Calculated properties

As measured, unstrained W (Im-3m) has a volume of 15.85 Å³/atom (298 K, diffraction). PBE gives W (wolfram) (+1.5% biaxial strain in the (110) plane) a cell volume per atom of 16 Å³/atom.